Simulation summary

formula & symmetry & case & theory & remark & result & measured \\
\hline
CsMgIrCl$_6$ & P312, No. 149 & - & SCAN+rVV10 & doubtful & average electron effective mass 5.06 m_0 & - \\
Hf$_8$In & I4/mmm, No. 139 & - & mBEEF & - & electronic density of states near the Fermi level (within about 0.2 eV) 0.993 states/eV per atom & - \\
ScPt2Pb & Cmcm & - & HSE06 & - & formation enthalpy -0.93 eV atom⁻¹ & - \\
ZnSiAs$_2$ & I$\bar{4}$2d, No. 122 & constrained to the SnSiAs$_2$ lattice & WC & - & electronic density of states near the Fermi level (within about 0.2 eV) 0.245 states/eV per atom & - \\
Hf2NbGeO8 & Cmmm & - & MACE-MPA-0 (machine-learned potential) & - & bulk modulus B$_0$ 167 GPa & - \\
Sc$_5$SiSe$_4$S & C2/m, No. 12 & -3% equibiaxial strain in (001), other strain components zero & v2-sregTM & - & electronic density of states near the Fermi level (within about 0.4 eV) 0.224 states/eV per atom & - \\
Zr$_4$PbC$_2$Se & P$\bar{6}$m2, No. 187 & - & MACE-MPA-0 (machine-learned potential) & - & bulk modulus B$_0$ 128 GPa & - \\
MoIr$_3$ & P6$_3$/mmc, No. 194 & ε$_{biax}$ = -1.5% in the (0001) plane & r²SCAN & doubtful: the average over energy may be far from the value at the Fermi level itself, and can even change the other way & electronic density of states near the Fermi level (within about 0.2 eV) 0.562 states/eV per atom & - \\
cubic NaNbO$_3$ & - & at p = 2 GPa & WC & - & mean atomic volume 12.2 A^3/atom & NaNbO3 (Pm-3m) at ambient pressure: volume = 12.24 Å³/atom (diffraction) \\
W$_2$Ti$_3$C$_5$ & R$\bar{3}$m, No. 166 & - & r²SCAN-L & - & electronic density of states near the Fermi level (within about 0.2 eV) 0.295 states/eV per atom & - \\
Cr$_2$Ir$_2$CoNi & Pm, No. 6 & - & LDA & - & electronic density of states near the Fermi level (within about 0.2 eV) 0.975 states/eV per atom & - \\
BTe$_3$O$_3$F$_{15}$ & P6$_3$/m, No. 176 & ε$_{biax}$ = +1.5% in the (0001) plane & GW (G₀W₀@r²SCAN) & - & theoretical lowest direct bandgap 9.111 eV & - \\